Relaxed structures from a DFT study of interstitial Ta in BaTiO3 (P4mm)

They can include metastable forms and reference structures, such as a clean host or a free molecule. Learned potentials proposed many of the starting structures, and made any amorphous part.

A periodic cell (Ba12O36TaTi12, charge +3), relaxed in r2SCAN with forces of up to 0.25 eV/Å left:
61
Lattice="-3.972 -7.944 -4.1134 3.972 -7.944 4.1134 -7.944 3.972 4.1134" pbc="T T T"
Ba -3.947 -7.983 -4.067
Ti -2.07 -9.881 -2.132
Ti -5.909 -6.009 -2.139
O -1.91 -11.971 -1.953
O -3.936 -10.003 -1.984
O -1.931 -8.013 -1.971
O -7.923 -5.98 -2.048
O -3.902 -6.055 -1.926
O -1.857 -4.064 -1.911
Ba -3.881 -11.988 -0.009
Ba -3.935 -7.996 -0.004
Ba -7.875 -4.102 0.028
Ba -3.906 -4.04 0.036
O -1.915 -13.935 0.143
O -1.914 -6.051 0.115
O -5.959 -2.065 0.112
O -1.893 -2.072 0.087
O -5.927 -9.985 0.173
O -1.954 -9.987 0.184
O -5.934 -6.06 0.16
O -9.871 -6.029 0.16
Ba 0.095 -11.958 0.637
Ti -5.956 -2.085 1.928
Ti -1.926 -2.107 1.913
Ti -1.901 -9.935 2.034
Ti -1.924 -6.028 1.975
Ti -5.805 -5.94 1.983
O -3.926 -2.112 2.027
O -5.959 -0.065 2.042
O -5.95 -11.973 2.144
Ta -5.843 -10.067 2.088
Ti -7.993 -7.926 2.094
O -3.935 -6.046 2.122
O 0.06 -6.038 2.125
O -5.921 -4.058 2.127
O -1.919 -4.059 2.108
Ti -9.827 -2.066 2.083
O -7.886 -2.102 2.139
O -1.901 -0.087 2.051
O -1.972 -11.991 2.193
O -3.951 -9.966 2.169
O -7.915 -9.881 2.187
O 0.034 -9.95 2.215
O -6.034 -7.995 2.186
O -1.953 -7.995 2.152
O 2.074 -7.999 2.151
O -7.906 -6.076 2.218
Ba -3.913 -0.108 3.551
Ba -3.923 -7.984 4.149
Ba 0.046 -8.018 4.082
Ba -7.893 -4.086 4.132
Ba -3.921 -4.028 4.077
Ba -7.851 -0.086 4.112
O -5.904 -9.998 4.225
O -1.95 -5.99 4.215
O -5.894 -6.024 4.315
O -5.885 -2.054 4.265
Ti -1.95 -6.054 6.037
Ti -6.008 -2.16 6.092
Ti -5.814 -6.009 6.165
O -3.902 -5.996 6.252

A periodic cell (Ba12O36TaTi12, charge +3), relaxed in HSE06 with forces of up to 0.22 eV/Å left:
61
Lattice="-3.972 -7.944 -4.1134 3.972 -7.944 4.1134 -7.944 3.972 4.1134" pbc="T T T"
Ba -3.979 -7.961 -4.067
Ti -5.986 -6.012 -2.105
O -3.903 -10.01 -1.979
O -5.871 -8.041 -2.035
O -1.925 -8.032 -1.972
O -7.909 -6.006 -2.034
O -3.841 -6.056 -1.922
O -1.884 -4.069 -1.934
Ba -3.94 -7.999 -0.037
Ba -7.873 -4.111 0.017
Ba -3.925 -4.044 0.043
O -5.937 -6.091 0.131
O -1.895 -6.056 0.139
O -5.954 -2.054 0.127
O -1.876 -2.064 0.094
O -1.912 -13.938 0.21
O -5.913 -10.001 0.195
O -9.898 -6.018 0.157
O -1.95 -10.001 0.265
Ba 0.039 -11.972 0.667
Ti -10.011 -5.91 1.932
Ti -6.008 -2.141 1.913
Ti -1.949 -2.103 1.877
Ti -1.907 -9.892 2.049
Ti -5.855 -5.983 1.955
Ti -1.99 -6.001 1.95
Ti -9.872 -2.052 2.038
O -3.87 -2.101 2.023
O -5.961 -0.022 2.047
Ta -5.838 -10.089 2.079
Ti -7.911 -7.914 2.117
O -3.834 -6.014 2.108
O 0.115 -6.028 2.127
O -5.913 -3.979 2.114
O -1.88 -4.033 2.1
O -7.893 -2.078 2.13
O -5.945 -11.985 2.177
O -1.957 -12.03 2.229
O -3.935 -9.983 2.199
O 0.054 -9.961 2.223
O -7.898 -9.863 2.186
O -9.786 -8.014 2.159
O -5.99 -8.044 2.236
O -1.923 -8.005 2.17
O -7.956 -6.062 2.205
Ba -3.945 -0.129 3.535
Ba -3.927 -4.028 4.043
Ba -3.935 -7.986 4.148
Ba 0.048 -8.005 4.066
Ba -7.917 -4.082 4.103
Ba 0.098 -4.05 4.084
Ba -7.886 -0.086 4.086
O -1.95 -5.979 4.248
O -5.904 -10.013 4.255
O -5.906 -6.016 4.329
O -5.891 -2.056 4.261
Ti -1.992 -6.068 6.026
Ti -5.833 -5.975 6.124
Ti -6.017 -2.139 6.052
O -3.916 -5.995 6.233
O -5.863 -4.018 6.255

A periodic cell (Ba12O36TaTi12, charge +1), relaxed in HSE06 with forces of up to 0.11 eV/Å left:
61
Lattice="-3.972 -7.944 -4.1134 3.972 -7.944 4.1134 -7.944 3.972 4.1134" pbc="T T T"
Ta -3.594 -7.562 -2.361
Ti -6.047 -5.84 -2.168
O -3.842 -9.638 -2.059
O -2.001 -11.896 -2.049
O -5.663 -7.823 -2.002
O -7.922 -5.983 -2.027
Ti -1.9 -5.881 -1.797
O -4.1 -5.758 -1.782
Ba -3.942 -11.857 -0.065
Ba -7.883 -7.916 -0.074
Ba -0.011 -7.974 0.024
Ba -8.029 -3.93 -0.018
O -1.943 -1.925 0.026
O -1.957 -13.868 0.146
O -5.874 -9.857 0.069
O -9.878 -5.944 0.109
O -1.935 -5.903 0.066
Ba -4 -3.948 0.053
O -5.917 -1.994 0.136
O -1.999 -10.005 0.207
O -6.001 -5.964 0.234
Ba -3.948 -7.898 0.485
Ti -5.967 -9.935 1.836
Ti -9.823 -6.037 1.916
Ti -1.985 -1.961 1.876
Ti -6.02 -1.934 1.94
Ti -1.968 -9.95 1.996
Ti -6.005 -5.877 2.015
O -7.851 -1.934 2.049
O 0.004 -9.982 2.098
Ti -1.936 -5.922 2.085
O 0.054 -5.895 2.052
O -5.939 -3.964 2.137
O -1.866 -3.785 2.063
O -3.825 -1.881 2.072
O -5.883 0.019 2.053
O -2.059 -11.905 2.185
O -4.031 -9.95 2.19
O -5.952 -8.041 2.199
O -1.952 -8.034 2.153
O -7.913 -6.03 2.152
O -3.953 -5.917 2.177
O -9.709 -4.108 2.278
Ba 0.038 -7.941 4.026
Ba -3.958 -3.938 3.953
Ba -7.934 -8.064 4.063
Ba -3.974 -7.955 4.09
O -5.964 -1.903 4.116
Ba -7.923 0.083 4.051
O -6.001 -5.983 4.183
O -1.894 -5.969 4.165
O -6.423 -10.379 4.551
Ti -6.014 -1.954 5.908
Ti -6.069 -6.083 5.977
O -3.895 -6.06 6.023
Ti -1.949 -6.007 5.955
O -6.059 -3.895 6.017
O -3.983 -1.964 6.047
O -1.953 -3.987 6.074
O -5.953 -7.884 6.15
Ba -4.097 -4.089 7.39

A periodic cell (Ba12O36TaTi12, charge +3), relaxed in DD-RSH-CAM with forces of up to 0.15 eV/Å left:
61
Lattice="-3.972 -7.944 -4.1134 3.972 -7.944 4.1134 -7.944 3.972 4.1134" pbc="T T T"
Ba -3.981 -7.949 -4.064
Ti -5.987 -5.992 -2.092
O -3.902 -10.016 -1.988
O -1.926 -8.04 -1.973
O -7.905 -6.012 -2.027
O -3.831 -6.052 -1.928
O -1.884 -4.088 -1.938
Ba -3.945 -7.991 -0.035
Ba -7.877 -4.119 0.022
O -5.939 -6.096 0.107
O -1.889 -6.057 0.127
Ba -3.93 -4.039 0.053
O -1.871 -2.067 0.083
O -5.953 -2.048 0.124
O -1.912 -13.943 0.228
O -5.895 -10.018 0.224
O -9.903 -6.021 0.158
O -1.955 -9.999 0.292
Ba 0.037 -11.952 0.675
Ti -1.986 -5.992 1.932
Ti -10.016 -5.902 1.921
Ti -6.016 -2.134 1.906
Ti -1.937 -2.091 1.863
Ti -5.861 -5.982 1.952
O -3.847 -2.099 2.024
Ti -9.876 -2.04 2.047
Ta -5.832 -10.091 2.095
Ti -1.91 -9.871 2.064
Ti -7.942 -7.943 2.118
O -3.814 -6.01 2.104
O 0.11 -6.037 2.123
O -5.904 -3.955 2.11
O -1.871 -4.049 2.083
O -7.877 -2.075 2.117
O -1.897 -0.126 2.078
O -5.952 -0.016 2.05
O -5.938 -11.985 2.181
O -1.954 -12.041 2.232
O -3.938 -9.978 2.204
O 0.059 -9.96 2.228
O -7.903 -9.878 2.181
O -6.027 -8.054 2.233
O -9.807 -8.028 2.156
O -1.919 -8.007 2.17
O -7.979 -6.098 2.192
Ba -3.932 -0.139 3.533
Ba -3.914 -4.016 4.037
Ba -3.941 -7.968 4.144
Ba 0.045 -7.995 4.077
Ba -7.92 -4.083 4.096
Ba 0.108 -4.049 4.077
Ba -7.882 -0.085 4.075
O -5.905 -10.016 4.264
O -5.905 -6.008 4.336
O -1.944 -5.969 4.26
O -5.896 -2.059 4.269
Ti -1.998 -6.06 6.029
Ti -6.024 -2.144 6.047
Ti -5.834 -5.952 6.127
O -3.916 -5.995 6.23
O -5.867 -4.023 6.256

A periodic cell (Ba12O36TaTi12, charge +1), relaxed in DD-RSH-CAM:
61
Lattice="-3.972 -7.944 -4.1134 3.972 -7.944 4.1134 -7.944 3.972 4.1134" pbc="T T T"
Ta -3.61 -7.579 -2.349
Ti -6.049 -5.838 -2.16
O -1.987 -11.903 -2.054
O -3.839 -9.657 -2.056
O -5.679 -7.828 -1.992
O -7.93 -5.98 -2.033
O -1.787 -8.104 -1.824
Ti -1.899 -5.871 -1.801
O -4.124 -5.775 -1.768
Ba -3.939 -11.86 -0.08
Ba -7.876 -7.915 -0.076
Ba -0.012 -7.978 0.02
Ba -8.031 -3.925 -0.017
O -1.937 -1.917 0.037
O -5.869 -9.86 0.058
O -9.866 -5.948 0.119
O -1.927 -5.904 0.081
Ba -4.005 -3.944 0.054
O -5.919 -1.995 0.141
O -1.955 -13.864 0.168
O -1.996 -10.013 0.228
O -6.014 -5.956 0.251
Ba -3.946 -7.887 0.501
Ti -5.964 -9.934 1.81
Ti -9.813 -6.044 1.915
Ti -1.985 -1.959 1.872
Ti -6.02 -1.93 1.939
Ti -1.98 -9.959 2
Ti -5.999 -5.868 2.022
O 0.086 -5.9 2.028
O -5.879 0.025 2.038
O 0.01 -9.978 2.101
Ti -1.934 -5.924 2.071
O -5.95 -3.956 2.138
O -1.875 -3.782 2.064
O -7.841 -1.924 2.053
O -3.823 -1.879 2.065
O -2.06 -11.908 2.193
O -4.03 -9.954 2.182
O -5.957 -8.058 2.193
O -1.952 -8.042 2.159
O -7.918 -6.027 2.158
O -3.996 -5.916 2.187
Ba -3.966 -3.934 3.945
Ba 0.043 -7.941 4.015
Ba -7.918 0.094 4.045
Ba -7.933 -8.067 4.057
Ba -3.98 -7.951 4.091
O -1.896 -5.967 4.147
O -5.953 -1.897 4.102
O -6.013 -5.988 4.191
O -6.416 -10.372 4.588
Ti -1.942 -6.007 5.936
Ti -6.016 -1.952 5.886
Ti -6.085 -6.071 5.977
O -3.875 -6.056 6.02
O -6.045 -3.898 6.01
O -3.969 -1.97 6.04
O -1.948 -3.991 6.064
O -5.951 -7.863 6.165
Ba -4.086 -4.082 7.386
